First-principles data

With optB86b-vdW, we obtain for Be2Hg2STe3 [Pmm2] (remark: doubtful: the gap is so narrow that the bands may be crossed or inverted) a theoretical min. direct gap of 0.135 eV.
Calculations on LaPdP [P-6m2] with HSE03+SOC yield a DOS within ~0.2 eV of E_F of 0.249 states/eV per atom and an average band velocity magnitude at E_F of 3.492 10⁵ m/s.
With r2SCAN meta-GGA, we obtain for Mg3BN3 [P4/mmm] (+2% strain along [001], no Poisson relaxation) a ΔE vs. the undeformed cell of 3.523 meV atom⁻¹ and a uniaxial stress (tension positive) of 5.509 GPa.
Calculations on La3In2 [I4/mmm] with HSE06 hybrid DFT yield an incompressibility of 35 GPa.
Calculations on WO3 [P21/c] with BEEF-vdW yield a V/N of 14.1 Å³/atom. In experiments on WO3 (P4/nmm), the volume is 13.83 Å³/atom (diffraction).
Calculations on In2Al [P4/mmm] with HSE06 hybrid DFT yield a DOS within ~0.2 eV of E_F of 0.420 states/eV per atom.
With LDA+SOC, we obtain for TaTiMoS6 [P3m1] a DOS within ~0.2 eV of E_F of 0.440 states/eV per atom.
With r2SCAN+rVV10, we obtain for TiGeS2Se2 [P-3m1] a formation energy from the elements of -0.87 eV per atom.